First-principles data

DFT (r2SCAN) run on MgSiAsP [No. 5], C2-ordered finished: hole eff. mass (directional harmonic avg.) = 0.330 m_0, E − E(I212121 ordering) = 0.499 meV/atom
PBEsol+DMFT run on MnCo5Sb [No. 123] finished: largest lasting magnetic moment of any d shell in the paramagnetic regime = 0.981 μ_B, largest instantaneous d-electron local moment = 2.271 μ_B, effective mass enhancement = 1.765
hybrid DFT (HSE06) run on SrMnNiGe2 [No. 5] finished: average DOS within approximately ±0.4 eV of the Fermi level = 0.294 states/eV per atom, spin polarization around the Fermi energy = 8.33 %, highest spin moment of any atom = 4.250 μ_B
DFT (PBEsol) run on Li3SeH [No. 221] finished: atomic volume = 11.9 Å^3/atom
hybrid DFT (HSE06) run on ZrMnPd6 [No. 123], cell parameters taken from TaMnPd6 finished: average DOS within approximately ±0.2 eV of the Fermi level = 0.301 states/eV per atom, spin polarization around the Fermi energy = -11.81 %, highest spin moment of any atom = 4.499 μ_B
DFT (PBEsol) run on AmO2 [P42/mnm] finished: theoretical density = 10.42 g/cm3, avg. NN distance rNN = 2.173 angstrom, cell length a = 4.991 angstrom, c lattice constant = 3.521 angstrom, minimum pair distance r_min around Am sites = 2.173 angstrom [experiment: AmO2 (cubic, Fm-3m): density 11.68 g/cm³ (298 K)]
HSE06+D3 run on yttrium oxybromide (YOBr) [No. 129], cell parameters taken from SbOBr finished: calculated direct band gap = 5.909 eV, hole eff. mass (directional harmonic avg.) = 0.788 m_0
DFT (r2SCAN) run on Sc4Bi3Se [No. 65], under 1.5 GPa finished: maximum distance from Sc to its first-shell neighbors = 2.997 angstrom, relative volume change = -2.116 %
r²SCAN+D3(BJ) run on C10H6O6 [No. 15], under 1.5 GPa finished: lowest optical-branch frequency at the BZ center (negative for an imaginary mode) = 65.44 cm-1
DFT-LDA run on CO2 [P42/mnm] (remark: without LO-TO splitting) finished: highest-frequency Γ mode without LO–TO splitting = 2385 cm-1 [experiment: CO2 (alpha-CO2 (cubic), Pa-3): highest zone-centre phonon 2344 cm⁻¹ (film, 65 K, infrared transmission spectroscopy)]
DFT (r2SCAN) run on Rh7Al [Fm-3m], -1.5% biaxial strain in the (001) plane finished: average DOS within approximately ±0.2 eV of the Fermi level = 0.933 states/eV per atom, total energy per atom referenced to zero strain = 8.453 meV/atom, average of the two in-plane principal stresses (tension taken as positive) = -6.540 GPa
PET-MAD-S 1.6 (machine-learned potential) run on Mg2Zn3SSe4 [No. 160], (10-10) biaxial strain, ε = +1.5% finished: total energy per atom referenced to zero strain = 3.392 meV/atom, average of the two in-plane principal stresses (tension taken as positive) = 1.511 GPa
PET-MAD-S 1.6 (machine-learned potential) run on ZrTaNbReS8 [No. 8] (remark: doubtful: it includes the strain energy of another functional's geometry) finished: enthalpy of formation = -1.15 eV atom⁻¹
DFT (PBEsol) run on Hf10PdPt [No. 12] finished: calculated energy gap = 0.00 eV
PBEsol+DMFT run on Ti3Ni [No. 223] finished: largest lasting magnetic moment of any d shell in the paramagnetic regime = 0.212 μ_B, largest instantaneous d-electron local moment = 1.660 μ_B, effective mass enhancement = 1.239
DFT (PBEsol) run on BaCa3O4 [Cmmm] finished: atomic volume = 15.4 Å^3/atom
SevenNet-0+D3(BJ) (machine-learned potential) run on Rb2SiSb2 [No. 72] finished: lowest optical-branch frequency at the BZ center (negative for an imaginary mode) = 35.52 cm-1
hybrid DFT (HSE06) run on Ca2Pt2Pd2P3 [No. 119] finished: average DOS within approximately ±0.2 eV of the Fermi level = 0.234 states/eV per atom
r²SCAN+D4 run on C12H18Cd2Cl4N6Se2 [P-1] (remark: doubtful: it includes the strain energy of another functional's geometry) finished: enthalpy of formation = -0.27 eV atom⁻¹
DFT (r2SCAN) run on 4H-germanium, shear strain of +1.5% between the [11-20] and [1-100] directions finished: calculated direct band gap = 0.178 eV
r²SCAN+rVV10 run on Nb2FeIr3 [No. 65] finished: calculated energy gap = 0.00 eV
DFT (r2SCAN) run on potassium hexaboride (KB6) [No. 221] finished: B0 = 140 GPa
PET-OMat-S (machine-learned potential) run on La2Mn2CSi2 [No. 12] finished: G_VRH = 45.16 GPa, Hill-averaged Young's modulus = 117.0 GPa, Poisson's ratio from the Hill-averaged bulk and shear moduli = 0.295, longitudinal wave speed cL in a polycrystal = 5.111 km/s, vt (polycrystal) = 2.756 km/s, Debye temperature (elastic) = 348.3 K
PET-OMat-S (machine-learned potential) run on V5Pt [No. 12] finished: enthalpy of formation = -0.27 eV atom⁻¹